{"formula": "SrAgI3Br3", "sg": "P1", "xc": "PET-OMAD-S (machine-learned potential)", "ΔE_f [eV per atom]": -0.92}
{"formula": "rhombohedral Pt5Ag3", "sg": "R-3m, no. 166", "xc": "PET-MAD-S 1.6 (machine-learned potential)", "remark": "without LO-TO splitting", "highest-frequency Γ mode without LO–TO splitting [cm^-1]": 215}
{"formula": "orthorhombic Ga4NP2As", "sg": "Amm2, no. 38", "xc": "v2-sregTM", "DOS within ~0.2 eV of E_F [states/eV per atom]": 0.073}
{"formula": "PbHfO3", "sg": "C2/m", "xc": "SOGGA11-X", "theoretical bandgap [eV]": 4.92, "expt.": "PbHfO3 (perovskite, Pbam): band gap = 3.4 eV (optical measurement)"}
{"formula": "monoclinic Ga2Si2O7", "sg": "C2/m, no. 12", "case": "keeping the In2Si2O7 lattice", "xc": "HSE06", "⟨d_NN⟩ [Å]": 1.735, "⟨d_NN⟩ (Ga site, 6-fold coordination) [Å]": 2.141}
{"formula": "rhombohedral GeBi2Se4", "sg": "R-3m, no. 166", "xc": "HLE17", "harmonic average of the effective mass of holes over crystal directions [m₀]": 0.341}
{"formula": "orthorhombic Rb2ZrClI2Br3", "sg": "Fmm2, no. 42", "xc": "HSE06", "max. Γ phonon freq. (computed cell) [cm^-1]": 309.1}
{"formula": "orthorhombic CsNiH", "sg": "Cmcm, no. 63", "xc": "HSE06", "G_VRH [GPa]": 6.53, "Young's modulus E in the Hill approximation [GPa]": 17.48, "ν_VRH": 0.339, "isotropic aggregate V_P [km s⁻¹]": 2.430, "S-wave velocity of the polycrystalline material [km s⁻¹]": 1.201, "Debye temperature (elastic) [K]": 140.0}
{"formula": "MoGaAs", "sg": "P4/nmm", "xc": "LDA", "ΔE_f [eV per atom]": -0.31}
{"formula": "SrIrAs", "sg": "P63/mmc", "xc": "PBEsol", "DOS within ~0.2 eV of E_F [states/eV per atom]": 0.778, "unscreened plasma energy averaged over polarisation directions [eV]": 4.976, "ħω_p,ab [eV]": 5.938, "intraband plasma energy for polarisation parallel to the c axis [eV]": 1.936, "product of resistivity and electron mean free path, averaged over directions [10⁻¹⁶ Ω m²]": 12.07, "product of resistivity and electron mean free path in the ab plane [10⁻¹⁶ Ω m²]": 8.696}
{"formula": "monoclinic VP2", "sg": "C2/m, no. 12", "case": "uniaxial [001] strain of +1.6%", "xc": "HSE06", "volume per atom [Å³/atom]": 13.4}
{"formula": "tetragonal TaPd2Ni", "sg": "P4/mmm, no. 123", "case": "under biaxial strain of -3.6% in the (001) plane, other dimensions fixed", "xc": "EAM (force field)", "remark": "doubtful: it relaxed to a cell whose proportions differ from the given one's by over 8%; without LO-TO splitting", "highest-frequency Γ mode without LO–TO splitting [cm^-1]": 278}
{"formula": "cubic HfTiTa4", "sg": "F-43m, no. 216", "xc": "PET-OMat-S (machine-learned potential)", "ΔE_f [eV per atom]": 0.17}
{"formula": "triclinic AgAuSn4Bi6", "sg": "P1, no. 1", "xc": "r²SCAN", "ΔE_f [eV per atom]": 0.12}
{"formula": "tetragonal Cs4TlI4Cl", "sg": "I4, no. 79", "case": "uniaxial [100] strain of +0.8%", "xc": "HSE06", "theoretical lowest direct bandgap [eV]": 4.691, "elastic strain energy [meV atom⁻¹]": 0.162, "uniaxial stress (tension positive) [GPa]": 0.118}
{"formula": "Li3ClI2", "sg": "Imm2", "case": "+0.75% biaxial strain in the (001) plane", "xc": "PBEsol", "theoretical bandgap [eV]": 4.09}